At the PET-MAD-S 1.6 (machine-learned potential) level, SbGa₃AlP₅ (space group R3m, rhombohedral) (remark: without LO-TO splitting) shows a highest optical phonon frequency at Γ of 452 1/cm.
At the HSE06@PBE level, vacancy-ordered double perovskite Rb₂ZrCl₆ shows a calculated direct band gap of 5.325 eV.
At the PBEsol level, the holmium scandium nitride Ho₃ScN₄ (space group Pm3̄m, cubic) (remark: not the ground state) shows a volume per atom of 13.2 Å^3/atom.
According to PBEsol, Sn3SeTe2 (space group P-3m1) has a unit-cell edge length a of 4.365 Å, a c-axis lattice parameter of 10.68 Å, a crystal density of 6.503 g cm⁻³, an average nearest-neighbor distance of 3.064 Å, a distance from tellurium to the closest atom in its first coordination shell of 3.132 Å and a maximum first-shell Te–neighbour separation r_max of 3.135 Å.
In the lab, AgGaS2 (I-42d) shows a band gap of 2.62 eV (298 K). At the GLLB-SC level, chalcopyrite AgGaS2 (space group I-42d) shows a calculated bandgap of 2.17 eV.
At the PBE level, a nanosheet of tungsten molybdenum sulfide WMoS₄ shows a lowest zone-center optical phonon frequency (negative if imaginary) of 141.1 1/cm.
At the WC level, Ir₂Pt₂GeSi (space group P3m1, trigonal) (remark: doubtful: it includes the strain energy of another functional's geometry) shows an E_f of -0.31 eV atom⁻¹.
In experiments on MnPd (P4/mmm), the ordered moment is 4.4 μB (for Mn, neutron diffraction). According to PBEsol, CsCl-type MnPd (remark: not the ground state) has an average DOS within approximately ±0.2 eV of the Fermi level of 0.554 states/eV per atom, an average band velocity magnitude at E_F of 6.023 10⁵ m/s, a spin polarization near E_F of -41.02 % and a highest spin moment of any atom of 3.903 Bohr magnetons.
At the TPSS level, Hf₂VCN₂ (space group P3m1, trigonal) (lattice fixed to that of Hf₂ZrCN₂) shows an average DOS within approximately ±0.2 eV of the Fermi level of 0.448 states/eV per atom.
According to GFN1-xTB (tight binding), a nanosheet of molybdenum niobium vanadium sulfide Mo₃Nb₂VS₁₂ (ε_biax = -3% in plane) has an average DOS within approximately ±0.2 eV of the Fermi level of 0.729 states/eV per atom, an E_strain of 15.31 meV/atom and a mean in-plane 2D stress (positive = tensile) of -2.984 N/m.
Experimentally, HfGeO4 (I41/a) has a volume of 10.34 Å³/atom (diffraction). At the PBE level, HfGeO₄ (space group I4̄m2, tetragonal) (remark: doubtful) shows a volume per atom of 12.7 Å^3/atom.
At the PBEsol level, ScCu2InO4 (space group C2/m) (-2.25% biaxial strain in the (001) plane) shows a unit-cell edge length a of 11.30 Å, a b-axis lattice constant of 3.180 Å, a c-axis lattice parameter of 5.762 Å, a crystal density of 5.665 g cm⁻³, an average nearest-neighbor distance of 1.878 Å and a distance from oxygen to the closest atom in its first coordination shell of 1.795 Å.